CaCl2 (Fm-3m) by r2SCAN+rVV10 -> volume 24.6 Å³/atom; vs measured: CaCl2 (Pnnm): volume = 28.09 Å³/atom (diffraction)
orthorhombic NZnZr2 (#63) by r2SCAN -> volume 15.6 Å³/atom
hexagonal Au2BaSb2Sr (#187) by r2SCAN+rVV10 -> volume 29.3 Å³/atom
orthorhombic Mg3O4Zn (#65) by HSE06 -> volume 9.4 Å³/atom
tetragonal AuLi2Pd (#123) by r2SCAN -> volume 14.1 Å³/atom
orthorhombic Cu4PtZn2 (#71) by PBEsol -> volume 12.4 Å³/atom
orthorhombic FePW (#62), nonmagnetic calculation by r2SCAN -> volume 11.9 Å³/atom
rhombohedral Br6K3Sb (#148) by r2SCAN+rVV10 -> volume 37.1 Å³/atom
CuPt-ordered As2GaIn by r2SCAN+rVV10 -> volume 25.3 Å³/atom
orthorhombic BrRhS (#59) by r2SCAN+rVV10 -> volume 21.8 Å³/atom
trigonal Li2P2Ti (#164) by PBEsol -> volume 15.0 Å³/atom
Rb2SiO3 (Cmcm) by r2SCAN+rVV10 -> volume 18.0 Å³/atom; vs measured: Rb2SiO3 (P21/c): volume = 19.01 Å³/atom (diffraction)
HgPSeS2 (P-1) by rev-vdW-DF2 -> volume 24.6 Å³/atom
CaCu5-type Cu5La by r2SCAN+rVV10 -> volume 15.3 Å³/atom
hexagonal N3Na (#194) by r2SCAN+rVV10 -> volume 13.8 Å³/atom
KAsF6 (R-3m) by r2SCAN+rVV10 -> volume 13.5 Å³/atom; vs measured: volume = 14.11 Å³/atom (diffraction)